crystal & space group & case & theory & remark & result & observed \\
\hline
Au$_3$CsO$_2$ & P-3m1, trigonal & - & PET-MAD-S 1.6 (machine-learned potential) & doubtful: it relaxed to a cell whose proportions differ from the given one's by over 8% & V/N 25.0 Å3/atom & - \\
Si4Ge3Sn & Cm & +2.4% uniaxial strain along [010] & PBE0 & - & calculated E$_g$ (direct) 1.431 eV & - \\
BaPbHfZrO6 & Pmmm & +3% biaxial strain in the (001) plane, other dimensions held & GGA-PBEsol & - & calculated E$_g$ (direct) 3.399 eV & - \\
NbReTe$_4$ & P-6m2, hexagonal & - & rev-vdW-DF2 & - & calculated energy band gap 0.00 eV & - \\
Co$_4$Fe$_5$Ni & Cmmm, orthorhombic & +2.4% biaxial strain in the (001) plane, other dimensions held & GGA-PBEsol & - & magnetic moment 2.14 Bohr magnetons per atom & unstrained Co4Fe5Ni (alloy, Im-3m): saturation moment per atom = 2.126 μB (300 K, VSM saturation at room temperature) \\
TaMoS2Te2 & P-6m2 & -1.6% uniaxial strain along [0001] & rev-vdW-DF2 & - & V/N 21.3 Å3/atom & - \\
ordered InP$_{0.5}$As$_{0.5}$ & P-4m2, tetragonal & at 0.5 GPa & GGA-PBE & - & V/N 28.0 Å3/atom & - \\
GeN$_8$Si$_4$Zr & I-4, tetragonal & +1.6% biaxial strain in the (001) plane & MACE-MPA-0 (machine-learned potential) & - & V/N 11.1 Å3/atom & - \\
AsNaNiO$_4$ & R-3, rhombohedral & - & r²SCAN & - & magnetic moment 0.00 Bohr magnetons per atom & - \\
AlGa$_4$InN$_6$ & P3m1, trigonal & - & PET-OMAD-S (machine-learned potential) & - & V/N 11.9 Å3/atom & - \\
low quartz (silicon(IV) oxide) & - & - & GGA-PBEsol & - & V/N 12.8 Å3/atom & volume = 12.58 Å³/atom (diffraction) \\
ordered In$_{0.5}$Ga$_{0.5}$Se & R3m, rhombohedral & +2% biaxial strain in the (0001) plane & PBE+D3(BJ) & - & lowest ω$_{opt}$(Γ) (< 0 if imaginary) 45.57 1/cm & - \\
AlHfN$_6$Zr$_4$ & Pm, monoclinic & - & MACE-MPA-0 (machine-learned potential) & - & bulk elastic modulus 241 GPa & - \\
anatase (titanium(IV) oxide) & - & +2% uniaxial strain along [001] & GGA-PBE & - & V/N 11.8 Å3/atom & unstrained TiO2 (I41/amd): volume = 11.36 Å³/atom (diffraction) \\
GeHf$_4$O$_{16}$SiSn$_2$ & P-4m2, tetragonal & -2% uniaxial strain along [100] & PET-OMAD-S (machine-learned potential) & doubtful: the cells may differ in a second way, such as a distortion that only some of them made, so their differences needn't come from the stated change & V/N 11.9 Å3/atom & - \\
CrN$_3$NbZr & I4mm, tetragonal & - & r²SCAN & - & magnetic moment 0.00 Bohr magnetons per atom & - \\
ordered Sn$_{0.5}$Si$_{0.5}$O$_2$ & P-6m2, hexagonal & - & rigid-ion Morse (force field) & - & V/N 22.5 Å3/atom & - \\
AuGe$_2$Pd & Pmn2$_1$, orthorhombic & - & r²SCAN & - & calculated energy band gap 0.00 eV & - \\
Ba2ZrTiO6 & P4mm & - & GGA-PBE & - & formation energy from the elements -3.23 eV per atom & - \\
InAlPSb & R3m & - & MACE-MPA-0 (machine-learned potential) & - & V/N 27.9 Å3/atom & - \\
ordered GaTe$_{0.25}$Se$_{0.75}$ & P-3m1, trigonal & P-3m1 order with 0% unlike pairs & r2SCAN+D3(BJ) & - & V/N 25.9 Å3/atom & - \\
molybdenum mononitride & P6$_3$/mmc, hexagonal & -1% biaxial strain in the (0001) plane & GGA-PBE & - & unit-cell edge length a 2.827 Å; lattice parameter c 11.45 Å; crystal density 9.217 g/cm³; average nearest-neighbour interatomic distance 2.155 Å; minimum distance from Mo to its nearest neighbors 2.139 Å; maximum first-shell Mo–neighbour separation r$_{max}$ 2.204 Å & unstrained MoN (hexagonal): density = 9.18 g/cm³ (theoretical (full) density) \\
osmium & P6$_3$/mmc, hexagonal & +2% uniaxial strain along [11-20] & GGA-PBEsol & - & lowest ω$_{opt}$(Γ) (< 0 if imaginary) 165.3 1/cm & - \\
Bi$_2$SeTe$_2$ & - & atomically thin sheet, -1% uniaxial strain in its plane, at right angles to a shortest lattice vector & r²SCAN & - & effective mass of electrons 0.12 m_e & - \\